Computed values

DFT-r2SCAN predicts that ZrSi4GeN8 [I-4] (+1.6% biaxial strain in the (001) plane) has a lattice constant a of 6.860 Å, a lattice constant c of 6.422 Å, a density of 4.267 g/cm³, a mean distance to the nearest neighbour of 1.769 Å, a shortest distance from Ge to its first shell of neighbours of 1.915 Å and a longest distance from Ge to its first shell of neighbours of 1.915 Å.
PBE+U gives PbCoF5 [No. 14] a lattice constant a of 5.683 Å, a lattice constant b of 10.76 Å, a lattice constant c of 7.931 Å and a β of the conventional cell of 109.6 °.
PBE+D3(BJ) predicts that Ga2B2N3P [No. 25] has a lattice constant a of 2.657 Å, a lattice constant b of 2.881 Å, a lattice constant c of 11.54 Å, a density of 4.400 g/cm³, a mean distance to the nearest neighbour of 1.747 Å and a shortest distance from Ga to its first shell of neighbours of 1.853 Å.
DFT-PBEsol gives Sn2SSe [Pmm2] (-1% uniaxial strain along [010]) a lattice constant a of 4.138 Å, a lattice constant b of 5.797 Å, a lattice constant c of 4.175 Å, a density of 5.777 g/cm³, a mean distance to the nearest neighbour of 2.850 Å and a shortest distance from S to its first shell of neighbours of 2.798 Å.
DFT-PBEsol gives InAl2F9 [No. 123] (pressure: 1.5 GPa) a lattice constant a of 3.830 Å, a lattice constant c of 11.27 Å, a density of 3.412 g/cm³, a mean distance to the nearest neighbour of 1.854 Å, a shortest distance from Al to its first shell of neighbours of 1.768 Å and a longest distance from Al to its first shell of neighbours of 1.915 Å.
DFT-r2SCAN predicts that In3GaTe2Se2 [No. 22] (pressure: 1.5 GPa) has a lattice constant a of 6.956 Å, a lattice constant b of 11.35 Å, a lattice constant c of 11.52 Å, a density of 6.045 g/cm³, a mean distance to the nearest neighbour of 2.865 Å and a shortest distance from Ga to its first shell of neighbours of 3.408 Å.
DFT-PBEsol gives Ag2CuNi [No. 123] (pressure: 16 GPa) a lattice constant a of 3.767 Å, a lattice constant c of 3.552 Å, a density of 11.13 g/cm³, a mean distance to the nearest neighbour of 2.589 Å and a mean distance from the Ni site to its 12 nearest neighbours of 2.614 Å.
rev-vdW-DF2 predicts that Sn3PtSe8 [No. 164] ((0001) plane strained biaxially by -1%) has a lattice constant a of 3.809 Å, a lattice constant c of 23.42 Å, a density of 6.676 g/cm³, a mean distance to the nearest neighbour of 2.685 Å, a shortest distance from Se to its first shell of neighbours of 2.542 Å and a longest distance from Se to its first shell of neighbours of 2.738 Å.
PBE+U gives V3BiO4F6 [No. 139] a lattice constant a of 7.386 Å and a lattice constant c of 10.53 Å.
DFT-PBE gives Ba4NiZn [F-43m] a lattice constant a of 15.44 Å.
Experimentally, LaCrGe3 (P63/mmc) has a = 6.198, c = 5.765 Å (polycrystal, 295 K, powder X-ray diffraction). DFT-PBE predicts that LaCrGe3 [No. 194] has a lattice constant a of 6.208 Å, a lattice constant c of 5.759 Å, a density of 7.062 g/cm³ and a mean distance to the nearest neighbour of 2.633 Å.
DFT-PBEsol gives BaCrSb2 [No. 139] a lattice constant a of 4.308 Å, a lattice constant c of 24.58 Å, a density of 6.303 g/cm³ and a mean distance to the nearest neighbour of 2.979 Å.
DFT-PBE predicts that Na2AgCuO4 [No. 38] ((100) plane strained biaxially by +0.5%) has a lattice constant a of 5.658 Å, a lattice constant b of 3.756 Å, a lattice constant c of 11.20 Å, a density of 3.927 g/cm³, a mean distance to the nearest neighbour of 2.014 Å and a shortest distance from Na to its first shell of neighbours of 2.362 Å.
DFT-PBEsol gives Ta3VC4 [No. 11] ((001) plane strained biaxially by +2%) a lattice constant a of 5.466 Å, a lattice constant b of 3.160 Å, a lattice constant c of 10.12 Å, a density of 12.39 g/cm³, a mean distance to the nearest neighbour of 2.173 Å and a shortest distance from C to its first shell of neighbours of 2.097 Å.
As measured, Te (P3221) has a = 4.457, c = 5.927 Å (hexagonal) and a density of 6.24 g/cm³ (hexagonal-rhombohedral, 293 K). PBE+D3(BJ) gives trigonal Te [No. 154] a lattice constant a of 4.308 Å, a lattice constant c of 5.979 Å, a density of 6.616 g/cm³, a mean distance to the nearest neighbour of 2.917 Å, a shortest distance from Te to its first shell of neighbours of 2.917 Å and a longest distance from Te to its first shell of neighbours of 2.917 Å.
DFT-PBEsol gives HfTiGeSi3 [No. 5] (uniaxial [100] strain of +0.5%) a lattice constant a of 4.962 Å, a lattice constant b of 8.439 Å, a lattice constant c of 5.023 Å, a density of 6.954 g/cm³, a mean distance to the nearest neighbour of 2.597 Å and a shortest distance from Ge to its first shell of neighbours of 2.591 Å.